Compound, Space group, Case, Functional, Remark, Result, experimental value
InSbSTe2, #160, "bromine incorporated on the tellurium sublattice (Br(Te)) (next to 3 Sb), 1 in 14", r2SCAN+D3(BJ), doubtful, energy of substitution -0.7 eV, -
Pb2SnSe3(100) slab, #71, 6.4 Å film, RPBE, doubtful, E_vac − E_F 3.9 eV, -
HfVO4, #7, -, DFT (r2SCAN), -, net magnetic moment μ 0.2 μ_B/atom, -
titanium trisulfide (TiS3), #11, "freestanding sheet, 2 layers", HSEsol, -, calculated lowest direct bandgap 1.081 eV, "bulk TiS3 (P21/m): band gap = 0.9 eV (77 K, photocurrent spectroscopy)"
Be3ZnS2Se2(11-20) slab, #160, 3.6 Å film, PET-OMat-S (machine-learned potential), -, surface energy σ 0.2 J/m2, -
zinc-blende copper(I) chloride, -, -, DFT (LDA), -, Hill shear modulus 8.91 GPa; Young's modulus (Voigt–Reuss–Hill average) 25.67 GPa; second-order elastic constant C11 77.55 GPa; second-order elastic constant C12 67.73 GPa; second-order elastic constant C44 13.28 GPa; ν_VRH 0.440, "shear modulus = 8.9 GPa, Young's modulus = 24.8 GPa, C11 = 45.4 GPa (cubic, single crystal, 298 K), C12 = 36.3 GPa (sphalerite), C44 = 15.35 GPa (sphalerite), Poisson's ratio = 0.396 (zincblende, Hill average from single-crystal stiffnesses, ultrasonic pulse)"
barium pernitride (BaN2), #15, "(010) surface, 8.7 Å film", DFT-PBE, -, E_vac − E_F 1.7 eV, -
OsSb2, -, "(100) film, about 9 Å thick, with As for the outermost Sb", HSEsol, doubtful: this k-mesh is coarse for a metal, E_vac − E_F 5.1 eV, -
fcc rhodium metal(001) slab, -, 11.5 Å film, DFT (LDA), -, N(E) within ~0.2 eV of E_F 1.510 states/eV per atom, -
CaMgNi4O8, I-4, -, SevenNet-0 (machine-learned potential), -, cell volume per atom 11 Å³/atom, -
WMo3S3Se5, P3m1, "As substituting for Se (site 3 of 5), 20% As", hybrid DFT (HSE06), doubtful, total spin moment per cell 0.119 Bohr magnetons; maximum site-projected spin moment 0.078 Bohr magnetons, -
cubic BaSnO3, Pm-3m, -, HSE06@PBE, -, calculated largest energy gap near the Fermi level 2.067 eV; calculated ε(lowest unoccupied) − ε(highest occupied) 2.067 eV, band gap = 3.1 eV (perovskite)
ordered ZnSe0.5Te0.5(11-20) slab, #160, 8.3 Å film, DFT (LDA), -, calculated lowest direct bandgap 1.883 eV, "bulk ZnSe0.5Te0.5 (alloy, F-43m): band gap = 2.3 eV"
wurtzite CdS, P63mc, "(10-10) surface, 7.3 Å film", DFT-PBE, -, surface energy σ 0.3 J/m2, -
Mo, Im-3m, "(110) surface, 20.1 Å film", PET-OMAD-S (machine-learned potential), -, surface energy σ 3.0 J/m2, Mo (Im-3m): mean surface energy = 2.6 J/m²
Ag2CuSn(100) slab, #31, 4.6 Å film, DFT-PBEsol, -, average nearest-neighbor distance 2.747 Å; slab thickness between the outermost nuclei 2.515 Å; shortest interatomic contact 2.731 Å, -
BaPtSi3, #107, -, DFT (LDA), -, N(E) within ~0.2 eV of E_F 0.329 states/eV per atom, -
Sc8AlInN10, #10, -, DFT (LDA), -, ρ 4.934 g/cm3; average nearest-neighbor distance 2.184 Å; lattice constant a 5.432 Å; b 3.135 Å; c 12.80 Å; angle β between the conventional lattice vectors a and c 98.00 deg, -
rock-salt tin arsenide, #225, -, WC, -, cell volume per atom 24 Å³/atom, -
NaLiTaNbO6, C2, -, DFT-PBE, -, mean Li–neighbor distance (4 nearest neighbors) 2.043 Å; mean Na–neighbor distance (4 nearest neighbors) 2.380 Å, -
ordered Hf0.8Zr0.2C, #166, "neutral zirconium antisite on the hafnium site (Zr(Hf)) (site 2 of 2), 30-atom cell, from the pure elements", PET-MAD-S 1.6 (machine-learned potential), -, defect formation energy 0.1 eV, -
anatase hafnia(110) slab, #141, 4.2 Å film, DFT-PBE, -, electron affinity (EA) 2.6 eV, HfO2 (phase not stated): electron affinity = 2.7 eV
Sn3TeSSe4, -, freestanding sheet, DFT-PBEsol, doubtful: it includes the strain energy of another functional's geometry, ΔE_mix vs. isostructural 2D Sn3S2Se4 and 2D Sn3Te2Se4 12.78 meV per atom, -
WMoS2Te2, #6, "freestanding sheet, 2 layers", PBE+D3(BJ), -, average nearest-neighbor distance 2.522 Å; vertical height h between the lowest and highest atoms 10.30 Å; average layer spacing d_avg 6.220 Å, -
ordered Ga0.75Al0.25N(010) slab, #12, 6.0 Å film, PET-OMat-S (machine-learned potential), -, surface energy σ 1.8 J/m2, -
fcc cobalt(110) slab, -, 6.2 Å film, SevenNet-l3i5 (machine-learned potential), -, surface energy σ 2.7 J/m2, "Co (Fm-3m): mean surface energy = 1.95 J/m² (solid-vapour, near melting point)"
TaMoGe2Si2, #109, -, r2SCAN+SOC, -, cell volume per atom 15 Å³/atom, -
Zr3CN2, Immm, "(001) surface, 4.9 Å film", DFT-PBEsol, -, E_vac − E_F 2.7 eV, -
GeSnSSe(11-20) slab, #160, 8.0 Å film, HSE06@PBE, -, VBM depth below vacuum 4.9 eV, -
Tl2FeGeTe4, #121, -, DFT-PBE, -, maximum site-projected spin moment 3.086 Bohr magnetons, -
ordered Si0.375Ge0.625, #1, -, PET-OMAD-S (machine-learned potential), -, mixing energy relative to Si and Ge in the Ia-3 structure 14.35 meV per atom, -
In2AlN3, #156, -, hybrid DFT (HSE06), -, calculated largest energy gap near the Fermi level 1.365 eV; calculated ε(lowest unoccupied) − ε(highest occupied) 1.365 eV, -